## Ag-Mn-Bi compound AgMnBi (No. 129)
PBEsol+DMFT results
max. long-lived d moment (PM state): 4.576 Bohr magnetons
highest instantaneous on-site magnetic moment of the d electrons: 4.627 Bohr magnetons

## FeCoB2 (Amm2), +1% biaxial strain in the (100) plane
GGA-PBEsol results
remark: doubtful: a reported test of magnetic order or of stability may not show what is said of it
total magnetic moment per atom: 0.20 Bohr magnetons per atom

## SrSc2S3O (Cmc21), +2.25% biaxial strain in the (001) plane, other dimensions held
vdW-DF2 results
strain energy: 7.564 meV atom⁻¹
mean in-plane stress (negative in compression): 2.429 GPa

## uranium trisilicide (USi3) (No. 221), (001) plane strained biaxially by +0.5%
r2SCAN meta-GGA results
remark: without LO-TO splitting
top zone-centre optical mode: 309 1/cm

## C4H4N6Te5 (No. 14)
r2SCAN+D4 results
remark: doubtful: it includes the strain energy of another functional's geometry
formation energy from the elements: 0.09 eV/atom

## copper vanadium oxide CuVO3 (No. 204), (001) plane strained biaxially by -2%
r2SCAN meta-GGA results
remark: doubtful
strain energy: 12.44 meV atom⁻¹

## orthorhombic tungsten monoboride, +2.4% biaxial strain in (001), no Poisson relaxation
HSE06 hybrid DFT results
calculated energy band gap: 0.00 eV
measured: unstrained WB (β, orthorhombic Bf CrB-type, Cmcm): band gap = 0 eV (metallic, no gap)

## Ca-Ag-Pd-Al compound Ca2AgPd3Al4 (No. 115)
r2SCAN meta-GGA results
formation energy from the elements: -0.66 eV/atom

## L12 Fe3Pt
WC results
remark: doubtful: it includes the strain energy of another functional's geometry
energy relative to the P2/m phase: -19.58 meV atom⁻¹

## Ta-W-Ni compound Ta2W3Ni (No. 5), under an applied pressure of 8 GPa
SCAN+rVV10 results
mean density of states in a window of roughly ±0.2 eV centred on E_F: 0.823 states/eV per atom

## Ca2NiLi3Ga4 (P-4m2)
MACE-MPA-0 (machine-learned potential) results
mean atomic volume: 19.3 A^3/atom

## lanthanum platinum arsenide LaPt5As (No. 123)
r2SCAN meta-GGA results
mass density: 15.70 g cm⁻³
mean NN distance: 2.656 angstrom
lattice constant a: 4.138 angstrom
lattice constant c: 7.346 angstrom
average La-site bond length (12 nearest neighbors): 2.982 angstrom

## C4H10N2O4 (No. 14)
r2SCAN meta-GGA results
remark: doubtful: it includes the strain energy of another functional's geometry
formation energy from the elements: -0.64 eV/atom
measured: formation enthalpy = -528.4 kJ/mol for C2H5NO2, or -0.5476 eV/atom (298.15 K, Active Thermochemical Tables evaluation)

## CuO6Si2Zn (No. 146)
MACE-MPA-0 (machine-learned potential) results
mean atomic volume: 9.3 A^3/atom

## InGa3P2Sb2 (Cmm2), P1 order
TM results
remark: doubtful: the gap is so narrow that the bands may be crossed or inverted
calculated energy band gap: 0.04 eV

## L21 AlCo2Ti, +3% uniaxial deformation along [001]
GGA-PBEsol results
mean density of states in a window of roughly ±0.2 eV centred on E_F: 0.653 states/eV per atom
mean Fermi speed: 2.508 10⁵ m/s
spin polarisation of the electronic states near the Fermi level: 33.53 %
largest atomic spin magnetic moment: 0.497 Bohr magnetons
strain energy: 6.171 meV atom⁻¹
measured: unstrained AlCo2Ti (Fm-3m): ordered moment = 0.35 μB (for Co)